DFT results

HSE06 predicts that cubic BaTiO3 (Pm-3m) (-4.5% biaxial strain in the (110) plane) has a calculated minimum direct energy gap of 2.936 eV. Measurements on unstrained BaTiO3 (Pm-3m) find a band gap of 3.41 eV (thermal gap from high-temperature equilibrium conductivity (above 600 C), conductivity minimum vs PO2).
Vashishta (force field) gives zinc-blende InP (F-43m) (-1% biaxial strain in the (001) plane) (remark: without LO-TO splitting) a top zone-centre optical mode of 328 cm⁻¹. As measured, unstrained InP (zinc blende (B3), F-43m) has a highest zone-centre phonon of 306.9 cm⁻¹ (confocal micro-Raman).
LDA predicts that an atomically thin sheet of Sb4S3SeTe2 (uniaxially strained in-plane by -1.2%, normal to a shortest lattice vector) has a calculated bandgap of 0.6 eV.
r2SCAN predicts that Al4PAs3 (P-43m) (+1% uniaxial strain along [001]) has a V/N of 22 Å³/atom.